First-principles data

r²SCAN gives substitutional S on the As site (S(As)) (site 2 of 2) in Y4SiAs2Se (I-4m2) (1 out of 8) an electronic density of states near the Fermi level (within about 0.4 eV) of 0.170 states/eV per atom.

HSE predicts that the (110) surface of Y5PtAu4 (P4/mmm) (10.0 Å film) (remark: doubtful: it includes the strain energy of another functional's geometry) has a surface energy γ of 1.0 J m-2.

GGA-PBEsol gives the (010) surface of VNiSi (Pnma) (7.0 Å film) an average nearest-neighbor distance of 2.301 Å, a vertical distance between the film's topmost and bottommost nuclei of 5.562 Å and a separation of the closest pair of atoms of 2.196 Å.

r²SCAN predicts that a neutral P vacancy defect (Vac(P)) in glaserite-type Rb3LuP2O8 (42-atom host supercell, chemical potentials taken from the elemental phases) has a formation energy E_f of 12.7 eV.

HSE predicts that the (110) face of Rh-Co-Ga compound RhCo4Ga5 (P4/mmm) (6.1-Å-thick slab) (remark: doubtful) has a net magnetization of 0.7 μ_B/atom.

TM predicts that substitutional P on the O site (P(O)) (next to 2 Ru) in Ba2TiRuO6 (barium titanium ruthenium oxide) (P4/mmm) (1 out of 18) has an electronic density of states near the Fermi level (within about 0.4 eV) of 0.277 states/eV per atom.

SOGGA gives the (110) face of Co-Cu-Al compound Co2CuAl3 (P4/mmm) (4.0-Å-thick slab) (remark: doubtful: it includes the strain energy of another functional's geometry) a surface energy γ of 2.3 J m-2.

MACE-MPA-0 (machine-learned potential) predicts that the Y-Cu-Zn compound Y3Cu2Zn4 (C2/m) has a mean atomic volume of 20 Å3/atom.

OFR2 gives Pd substituting for Rh in RhNi3Al4 (P4/mmm) (1 in 4) (remark: doubtful: it includes the strain energy of another functional's geometry) an energy of substitution of 0.5 eV.

DFT-LDA gives substitutional Ru on the In site (Ru(In)) in zinc-blende InSb (1 out of 16) (remark: doubtful: it includes the strain energy of another functional's geometry) an energy of substitution of 2.1 eV.

SCAN predicts that substitutional Ti on the Hf site (Ti(Hf)) in Hf-Pd-Al compound HfPd5Al (P4/mmm) (25% Ti-doped) has an electronic density of states near the Fermi level (within about 0.4 eV) of 0.214 states/eV per atom.

r²SCAN+rVV10 gives the (010) face of Sc2Ga3AlN6 (scandium gallium aluminum nitride) (Cmmm) (19.2-Å-thick slab) a VBM depth below vacuum of 4.0 eV.

GGA-PBEsol gives the (001) face of Pt2GaSi (platinum gallium silicide) (P2_1/m) (18.7-Å-thick slab) a surface energy γ of 1.5 J m-2.

r²SCAN+D3(BJ)+SOC predicts that the (110) face of Ca-Y-In compound Ca4YIn5 (P4/mmm) (10.7-Å-thick slab) has a workfunction of 3.4 eV.

r²SCAN predicts that substitutional Zn on the Ga site (Zn(Ga)) in In3Ga2AlAs6 (indium gallium aluminum arsenide) (Pmm2) (1 out of 4) (remark: doubtful) has an energy of substitution of 0.7 eV.

SCAN0 gives Ti3SiO8 (Pm) a theoretical width of the largest electronic gap close to EF of 5.392 eV and a theoretical gap between the highest occupied and lowest unoccupied levels of 5.392 eV.

r²SCAN gives a neutral Nb vacancy defect (Vac(Nb)) in BaSnNb2O8 (barium tin niobium oxide) (P-1) (calculated in a cell of 36 atoms) a total spin magnetic moment of the cell of 1 Bohr magnetons and a maximum local spin moment of 0.314 Bohr magnetons.

rev-vdW-DF2 gives the (001) face of B1 ThC (13.2-Å-thick slab) a workfunction of 3.1 eV.

r²SCAN gives the (010) face of CsAgSe4 (cesium silver selenide) (P2_12_12_1) (8.9-Å-thick slab) (remark: doubtful: the cell's symmetry or starting geometry may have kept it from a lower structure) a theoretical minimum vertical band gap of 0.659 eV. In experiments on bulk CsAgSe4 (P212121), the band gap is 1.63 eV (optical diffuse reflectance).

r²SCAN gives Te substituting for Sb in RaCa2Sb2 (P-3m1) (1 in 12) an a-axis lattice constant of 5.210 Å, a length of lattice vector c of 8.606 Å, an average distance from the impurity site to the 4 nearest atoms of 3.213 Å and a ΔV/V (per-atom volumes) of -0.354 %.

HSE predicts that a (110) thin film of CsSnS3 (cesium tin sulfide) (thickness of about 7 Å, with substitution of the outermost S by O) has a theoretical minimum vertical band gap of 3.146 eV.

GGA-PBEsol predicts that the Ti-Mn-Fe-Al compound TiMnFeAl (F-43m) has an electronic density of states near the Fermi level (within about 0.4 eV) of 0.851 states/eV per atom, a spin polarization around the Fermi energy of -75.58 % and a maximum local spin moment of 1.507 Bohr magnetons.

HSE gives substitutional P on the Si site (P(Si)) (site 4 of 5) in Mo2Si5C7 (R3m) (5% P-doped) an electronic density of states near the Fermi level (within about 0.4 eV) of 0.168 states/eV per atom.

PBEsol+D3(BJ) gives substitutional Pb on the Zn site (Pb(Zn)) (site 1 of 2) in black ZnP2 (1 out of 16) a theoretical width of the largest electronic gap close to EF of 0.309 eV and a theoretical gap between the highest occupied and lowest unoccupied levels of 0.264 eV. Experimentally, undoped ZnP2 (beta, monoclinic, P21/c) has a band gap of 1.6 eV (exciton optical spectroscopy).